SevenNet-0 (machine-learned potential) predicts that CaFeNiSi2 (I-4m2) has an atomic volume of 15.4 Å3/atom.

r²SCAN+rVV10 gives Mo2Sn3S6Se4 (P3m1, No. 156) an atomic volume of 22.2 Å3/atom.

GGA-PBEsol gives Pt2Al3 (P-3m1, No. 164) ([0001] axis strained uniaxially by +1.2%) an atomic volume of 16.0 Å3/atom.

As measured, unstrained BaMg2Si2O7 (C2/c) has a volume of 13.19 Å³/atom (diffraction). r²SCAN predicts that BaMg2Si2O7 (C2/c) (+4.5% biaxial strain in the (001) plane) has an atomic volume of 14.0 Å3/atom.

GGA-PBEsol predicts that Mo16AgAu (C2/m, No. 12) ([100] axis strained uniaxially by +1.6%) has an atomic volume of 15.6 Å3/atom.

GGA-PBEsol gives Pd4AuIn (C2/m, No. 12) an atomic volume of 15.7 Å3/atom.

SevenNet-l3i5 (machine-learned potential) predicts that Si2CN4 (Aea2, No. 41) ([010] axis strained uniaxially by +0.5%) has an atomic volume of 13.4 Å3/atom.

GGA-PBEsol predicts that TiSnPt2S8 (C2/m) (+1.6% uniaxial strain along [001]) has an atomic volume of 20.6 Å3/atom.

GGA-PBEsol predicts that PtLi7 (Fm-3m, No. 225) has an atomic volume of 15.2 Å3/atom.

Experimentally, CO2 (Pa-3) has a volume of 14.82 Å³/atom (150 K, diffraction). GGA-PBEsol gives CO2 (P42/mnm, No. 136) an atomic volume of 9.0 Å3/atom.

rev-vdW-DF2 gives MoPt3Se5Te3 (P3m1, No. 156) an atomic volume of 22.4 Å3/atom.

r²SCAN gives SrCaPtCuAl4 (C2, No. 5) (atomic ordering with Amm2 symmetry) an atomic volume of 20.8 Å3/atom.